r2SCAN gives the tetragonal Ti5CN4(110) surface (space group I4/mmm, No. 139) (8.4 Å thick film) a WF of 2.94 eV.

HSE06 predicts that the orthorhombic La2PdAs(110) surface (space group Cmcm, No. 63) (8.1 Å thick film) (remark: doubtful: it includes the strain energy of another functional's geometry) has a γ_surf of 1.06 J m-2.

r2SCAN gives Zr3PdNi3As4 (space group Pm) a density of states N(E) averaged over approximately E_F ± 0.4 eV of 0.342 states/eV per atom.

PBEsol predicts that substitutional Au on the Ru site (AuRu) (next to 3 Pt and 9 Ru) in hexagonal Ru5Pt (space group P-62m, No. 189) (on 1 of 30 sublattice sites) has a ΔE_sub of 1.49 eV.

vdW-DF3-opt2 gives substitutional Sb on the Sn site (SbSn) in monoclinic ordered Si0.5Ge0.375Sn0.125 (space group C2, No. 5) (on 1 of 6 sublattice sites) (remark: doubtful: it includes the strain energy of another functional's geometry) a ΔE_sub of 0.35 eV.

AM05 predicts that orthorhombic Ta7Ge (space group Fmmm, No. 69) has a calculated band gap E_g of 0.00 eV.

r2SCAN+D3(BJ) predicts that a 2D slab of monoclinic ordered Hf0.6Ti0.4S0.4Se1.6 (space group C2/m, No. 12) (thickness 1 layer) has a mean NN distance of 2.550 Å, a thickness t measured between outermost atomic centres of 3.236 Å, a lattice constant a of 3.658 Å and a b lattice parameter of 31.60 Å.

PBEsol gives scheelite-type UGeO4 a largest local spin magnetic moment μ_spin of 1.949 Bohr magnetons.

HSE03 predicts that the (001) surface of Ba2MnO4 (space group I4/mmm) (13.1 Å film) (remark: not the ground state; doubtful) has a CBM depth below vacuum of 3.34 eV.

HSE06 predicts that the (010) surface of NiV2O6 (space group Amm2) (8.0 Å film) has an ionisation energy of 8.13 eV.

Measurements on CoSe2 (Pa-3) find a band gap of 0 eV (a metal, no gap). HSE06 gives marcasite-type cobalt diselenide a calculated band gap E_g of 0.00 eV.

r2SCAN gives N substituting for O (site 1 of 3) in Ca2HfPbO6 (space group P21/c) (1 in 24) a net magnetic moment of the simulation cell (spin only) of 1 Bohr magnetons and a largest local spin magnetic moment μ_spin of 0.740 Bohr magnetons.